Computed values

hexagonal Rb₄KNaBi₂ (space group P6̄m2) was studied in PBEsol, where its volume equals 45.1 Å³ per atom.

Experiment gives PbSe (Fm-3m) at ambient pressure a volume of 28.45 Å³/atom (120 K, diffraction). B2 PbSe (at 4 GPa) was studied in SCAN, where its volume equals 24.7 Å³ per atom.

cubic TaCu₃ (space group Fm3̄m) was studied in HSE06, where its volume equals 13.2 Å³ per atom.

As measured, C2H7ClN4O4S (P-1) has a volume of 11.04 Å³/atom (295 K, diffraction). Within rVV10, triclinic C₂H₇ClN₄O₄S (space group P1̄) is found to have a volume of 10.4 Å³ per atom.

Ti2Mo5 (space group R-3m) was studied in r2SCAN, where its volume equals 15.7 Å³ per atom.

Within PET-OMat-S (machine-learned potential), trigonal ZnMg₅Se₄Te₂ (space group P3m1) is found to have a volume of 28.7 Å³ per atom.

tetragonal ScPt₂Cd (space group P4/mmm) was studied in rMS-RPBEl, where its volume equals 17.4 Å³ per atom.

When Gd2O2S (P-3m1) is measured, the volume is 17.15 Å³/atom (293 K, diffraction). hexagonal Gd₂O₂S (space group P3̄m1) was studied in CHGNet 0.3.0 (machine-learned potential), where its volume equals 17.4 Å³ per atom.

tetragonal Rb₂GeClBr₅ (space group I4mm) (+2.4% biaxial strain in the (001) plane) was studied in r2SCAN, where its volume equals 32.6 Å³ per atom.

In experiments on Sc2O3 (Ia-3) at ambient pressure, the volume is 11.89 Å³/atom (296 K, diffraction). monoclinic Sc₂O₃ (at 6 GPa) was studied in HSE06, where its volume equals 10.7 Å³ per atom.

orthorhombic HfSnMgN (space group Cmcm) was studied in r2SCAN+rVV10, where its volume equals 20.7 Å³ per atom.

cubic Bi₂Si₂O₇ (space group Fd3̄m) was studied in r2SCAN, where its volume equals 11.0 Å³ per atom.